formula; symmetry; case; method; remark; result; lab value
CoNi5; No. 123; -0.8% axial strain in the [110] direction; MACE-MPA-0 (machine-learned potential); -; volume 10.9 Å³/atom; -
Na2Ag2ThS4; No. 12; -; r²SCAN; -; volume 23.2 Å³/atom; -
CaNiCuSi; P-6m2; -; GGA-PBEsol; without LO-TO splitting; highest zone-center phonon frequency 370 cm-1; -
LaNbS4; No. 15; -; GGA-PBEsol; -; bulk modulus 73 GPa; -
MgCu2SiS4; Pmn21; -3.6% biaxial strain in the (010) plane, other dimensions held; HSE; -; calculated band gap 3.26 eV; unstrained MgCu2SiS4 (Pmn21): band gap 3.2 eV (powder, UV/Vis/NIR diffuse reflectance)
Y2GaAg; No. 225; -; GGA-PBEsol; -; "density of states within about 0.2 eV of the Fermi level 0.839 states/eV per atom; mean Fermi velocity 2.389 10⁵ m/s; Drude plasma energy (mean over directions) 2.705 eV; resistivity times mean free path, ρλ (mean over directions) 21.05 10⁻¹⁶ Ω m²"; -
GaAl5Sb6; C222; -; r²SCAN; -; "shear modulus (Hill average) 32.62 GPa; Young's modulus (Hill average) 81.83 GPa; Poisson's ratio (Hill average) 0.254; Vickers hardness (empirical estimate) 4.925 GPa; longitudinal speed of sound in a polycrystal 4.746 km/s"; -
Rb2MnSnS4; No. 121; -; r2SCAN+rVV10; -; volume 26.2 Å³/atom; -
BaCaNi; P21/m; -1% uniaxial strain along [100]; GGA-PBEsol; -; lowest optical phonon at the zone centre (negative if imaginary) 51.04 cm⁻¹; -
HfNiP; No. 187; -; r2SCAN+SOC; -; volume 14.3 Å³/atom; -
fluorite-type platinum dialuminide; -; -1.2% axial strain in the [111] direction; rev-vdW-DF2; -; lowest optical phonon at the zone centre (negative if imaginary) 231.6 cm⁻¹; -
TiRuRhIn; No. 216; -; revTPSS; -; volume 15.2 Å³/atom; -